Computed values

DFT (PBEsol) gives the Zr_Al defect in chalcopyrite AgAlTe₂ (substituted fraction x = 1/10) (remark: doubtful) a calculated widest gap near the Fermi level of 0.994 eV. As measured, undoped AgAlTe2 (I-42d) has a band gap of 2.35 eV.
HSE06@PBE gives Cd2ZnS2Se (space group P3m1) a calculated widest gap near the Fermi level of 1.513 eV and a calculated gap between filled and empty levels of 1.513 eV.
r2SCAN+D3(BJ)-ATM gives Sb substituting for S in stannite Cu2ZnSiS4 (space group I-42m) (1 in 16) (remark: doubtful) a calculated widest gap near the Fermi level of 0.748 eV. When undoped Cu2ZnSiS4 (wurtz-stannite, Pmn21) is measured, the band gap is 3.1 eV (indirect, E parallel to c, extrapolated to 0 K).
GW (G0W0@r2SCAN) gives a neutral F vacancy (site 2 of 4) in GaF3 (space group Cmcm) (24-atom cell) a calculated widest gap near the Fermi level of 4.900 eV and a calculated gap between filled and empty levels of 2.554 eV. When undoped GaF3 (R-3c) is measured, the band gap is 9.8 eV.
HSE06 hybrid DFT gives the neutral Yᵢ defect in Y₃AlO₆ (space group R3̄, no. 148) (supercell size: 40 atoms) a calculated widest gap near the Fermi level of 4.192 eV, a calculated gap between filled and empty levels of 1.002 eV, a net spin moment of the cell of 1 μB and a largest spin moment on one atom of 0.077 μB.
DFT-LDA predicts that MgPd₃O₆ (space group Cmmm, no. 65) has a calculated widest gap near the Fermi level of 0.294 eV and a calculated gap between filled and empty levels of 0.294 eV.
HISS predicts that the neutral V_H defect (site 2 of 2) in β-RbSiH₃ (supercell size: 30 atoms) has a calculated widest gap near the Fermi level of 1.399 eV, a calculated gap between filled and empty levels of 1.399 eV, a net spin moment of the cell of 1 μB and a largest spin moment on one atom of 0.062 μB.
HSE06 hybrid DFT gives the neutral V_P defect (site 2 of 4) in Al₂PAs (space group P3m1, no. 156) (supercell size: 64 atoms) (remark: doubtful) a calculated widest gap near the Fermi level of 0.636 eV, a net spin moment of the cell of 0.500 μB and a largest spin moment on one atom of 0.040 μB.
DFT-LDA predicts that the neutral Kᵢ defect in Rb₄KH₅ (space group R3̄m, no. 166) (supercell size: 40 atoms) has a calculated widest gap near the Fermi level of 2.527 eV and a calculated gap between filled and empty levels of 0.000 eV.
CAM-B3LYP predicts that SiO₂ (space group Ibam, no. 72) has a calculated widest gap near the Fermi level of 10.66 eV and a calculated gap between filled and empty levels of 10.66 eV. In experiments on SiO2 (amorphous), the band gap is 8.9 eV (approximate).
HSE06 hybrid DFT predicts that BeHgS2 (space group R3m) has a calculated widest gap near the Fermi level of 1.796 eV and a calculated gap between filled and empty levels of 1.796 eV.
r2SCAN meta-GGA predicts that the neutral V_K defect in KH₄MnO₂Cl₃ (space group P1̄, no. 2) (supercell size: 44 atoms) has a calculated widest gap near the Fermi level of 3.048 eV and a calculated gap between filled and empty levels of 0.000 eV.
DFT (PBEsol) gives Pb3S2Te (space group C2/c) a calculated widest gap near the Fermi level of 0.328 eV and a calculated gap between filled and empty levels of 0.328 eV.
GW (G0W0@r2SCAN) predicts that a neutral Se vacancy (site 2 of 3) in Pb4SnSe5 (space group C2/m) (30-atom cell) (remark: doubtful) has a calculated widest gap near the Fermi level of 0.383 eV and a calculated gap between filled and empty levels of 0.383 eV.
HSE06 hybrid DFT predicts that the neutral Al_Cr defect in AgCr₄AlS₈ (space group F4̄3m, no. 216) (supercell size: 28 atoms) (remark: not the ground state) has a calculated widest gap near the Fermi level of 1.834 eV, a calculated gap between filled and empty levels of 1.834 eV, a net spin moment of the cell of 21 μB and a largest spin moment on one atom of 3.093 μB.
TASK gives the neutral Alᵢ defect in In₃Al₂NP₄ (space group Cm, no. 8) (supercell size: 30 atoms) a calculated widest gap near the Fermi level of 0.853 eV and a calculated gap between filled and empty levels of 0.000 eV.
HSE06 hybrid DFT predicts that the neutral V_Se defect (site 3 of 6) in RaGa₂SiSe₆ (space group P1, no. 1) (supercell size: 30 atoms) has a calculated widest gap near the Fermi level of 2.871 eV and a calculated gap between filled and empty levels of 2.871 eV.
HISS gives the Fe_Ge defect in GeAs₂Te₄ (space group R3̄m, no. 166) (25% Fe substitution) a calculated widest gap near the Fermi level of 0.696 eV, a calculated gap between filled and empty levels of 0.696 eV, a net spin moment of the cell of 4 μB and a largest spin moment on one atom of 3.592 μB.
r2SCAN+D3(BJ) predicts that the Se_O defect (site 2 of 3) in BaSiO₃ (space group P2₁2₁2₁, no. 19) (substituted fraction x = 1/24) has a calculated widest gap near the Fermi level of 4.642 eV and a calculated gap between filled and empty levels of 4.642 eV.
DSH gives the As_Se defect (site 2 of 4) in Hf₂SnS₂Se₄ (space group P3m1, no. 156) (substituted fraction x = 1/16) a calculated widest gap near the Fermi level of 0.561 eV and a calculated gap between filled and empty levels of 0.000 eV.
HSE06+D3(BJ) gives Bi substituting for Te (site 1 of 3) in Mo4S5Te3 (space group Pm) (1 in 6) (remark: doubtful: a hybrid seldom loses a moment, so this one has probably kept a false state from its start) a calculated widest gap near the Fermi level of 0.616 eV, a calculated gap between filled and empty levels of 0.000 eV, a net spin moment of the cell of 0.000 μB and a largest spin moment on one atom of 0.000 μB.
PBEsol+D3(BJ) predicts that a neutral Al vacancy (site 2 of 4) in Ga4Al4N7P (space group Cm) (32-atom cell) (remark: doubtful: a label or description may not fit the structure that was computed) has a calculated widest gap near the Fermi level of 0.379 eV and a calculated gap between filled and empty levels of 0.000 eV.
HLE17 predicts that a neutral N vacancy in GaBNP (space group Pmc21) (32-atom cell) has a calculated widest gap near the Fermi level of 1.028 eV and a calculated gap between filled and empty levels of 0.000 eV.
RS-DDH predicts that the S_Te defect in Zn₃Se₂Te (space group P6₃mc, no. 186) (16.7% S substitution) (remark: doubtful: differences from other cells or methods may come from unequal k-meshes, smearings or other settings) has a calculated widest gap near the Fermi level of 1.362 eV and a calculated gap between filled and empty levels of 1.362 eV.
DFT (PBEsol) predicts that BeHg3Zn2Te6 (space group Cm) has a calculated widest gap near the Fermi level of 0.273 eV and a calculated gap between filled and empty levels of 0.273 eV.
DD-RSH-CAM predicts that SrP₃ (space group C2/m, no. 12) has a calculated widest gap near the Fermi level of 1.016 eV and a calculated gap between filled and empty levels of 1.016 eV.
PBE0 gives the neutral V_Mg defect in MgCdZn₂O₄ (space group I4̄, no. 82) (supercell size: 32 atoms) a calculated widest gap near the Fermi level of 2.330 eV, a calculated gap between filled and empty levels of 2.330 eV, a net spin moment of the cell of 2 μB and a largest spin moment on one atom of 0.431 μB.
PBE0 gives MgCd₅S₂Se₄ (space group R3, no. 146) a calculated widest gap near the Fermi level of 2.680 eV and a calculated gap between filled and empty levels of 2.680 eV.
HSE06+D3(BJ) gives AgC4N3 (space group Ima2) a calculated widest gap near the Fermi level of 4.839 eV and a calculated gap between filled and empty levels of 4.839 eV.
HSE06 hybrid DFT predicts that the Cl_Se defect in Ag₂HgSnS₂Se₂ (space group C2, no. 5) (substituted fraction x = 1/8) has a calculated widest gap near the Fermi level of 0.580 eV and a calculated gap between filled and empty levels of 0.000 eV.
r2SCAN meta-GGA gives Mn substituting for Cu (site 1 of 2) in Cu3V2O8 (space group P21/c) (1 in 6) (remark: not the ground state) a calculated widest gap near the Fermi level of 0.701 eV and a calculated gap between filled and empty levels of 0.000 eV. Experiment gives undoped Cu3V2O8 (phase not stated) a band gap of 2.28 eV (hydrothermal synthesis with PVP).
HSE12s predicts that Sn3GeSi6 (space group R3m) has a calculated widest gap near the Fermi level of 0.396 eV and a calculated gap between filled and empty levels of 0.396 eV.